DFT results

Compound  Space group  Case  measured  Functional  Calculated band gap [eV]
Ga2 In2 P1 Sb3  P3m1  -2.4% biaxial strain in (0001), no Poisson relaxation  -  DFT-LDA  0.00
NiIn5  I4/mcm  -0.75% biaxial strain in the (001) plane  -  r²SCAN  0.00
cadmium silicon diphosphide chalcopyrite  -  under biaxial strain of +0.75% in the (001) plane  unstrained CdSiP2 (I-42d): band gap = 2.2 eV  OFR2  1.35
TaRuW2Mo2  I4/mmm  -  -  HSE  0.00